Calculations on zincblende CdSe (under uniaxial strain of -1.6% in the [001] direction) with PBEsol yield a volume of 28.1 Å³ per atom. In experiments on unstrained CdSe (P63mc), the volume is 28.05 Å³/atom (diffraction).
Calculations on Pb [Fm-3m] with LAK (remark: doubtful) yield a density of states within about 0.4 eV of the Fermi level of 0.531 states/eV per atom.